First-principles data

At the DFT (PBE) level, Cd2ZnS2Se (space group P3m1, No. 156) ([0001]–[1-100] shear strain: +6.75%) shows a calculated direct gap Eg,dir of 0.584 eV.

According to PBE+U, NaLiCr3O7 (space group Pm, No. 6) has an E_f of -2.0 eV/atom.

At the DFT (PBE) level, alpha-HScO2 (space group Pnma) shows an average volume per atom of 10 Å3/atom.

At the PBE0 level, Sn5Si3 (space group P-43m) shows a calculated bandgap energy of 1.0 eV.

According to rev-vdW-DF2, BAs (space group P63/mmc) has an average volume per atom of 18 Å3/atom. In the lab, BAs (F-43m) shows a volume of 13.63 Å³/atom (diffraction).

According to r2SCAN meta-GGA, AuTlSe2 (space group I-4m2, No. 119) has a density of states within about 0.2 eV of the Fermi energy of 0.732 states/eV per atom and an average Fermi velocity of 3.958 10⁵ m/s.

According to HSE06@PBE, YInAl2O6 (space group R32) (on the lattice of LaYAl2O6) has a calculated direct gap Eg,dir of 3.705 eV.

At the DFT (PBEsol) level, AgGaTi2O6 (space group P4/mmm) shows an average volume per atom of 11 Å3/atom.

According to r2SCAN meta-GGA, B3 ZnO has a calculated bandgap energy of 1.1 eV. As measured, it has a band gap of 3.27 eV (zinc blende).

According to r2SCAN meta-GGA, Al2TaNbS8 (space group C2, No. 5) has an effective mass of electrons of 0.80 m_e.

At the r2SCAN meta-GGA level, TaSiC2 (space group P63mc, No. 186) shows a density of states within about 0.2 eV of the Fermi energy of 0.313 states/eV per atom.

At the DFT (PBEsol) level, BiSbTe3 (space group Pnma, No. 62) (remark: doubtful: the gap is so narrow that the bands may be inverted) shows a directionally averaged hole effective mass (harmonic mean) of 0.158 m_e. In experiments on BiSbTe3 (R-3m), the hole mass is 0.14 m_e (single crystal, cyclotron mass, field normal to sample surface, p-type metallic sample, Shubnikov-de Haas oscillations).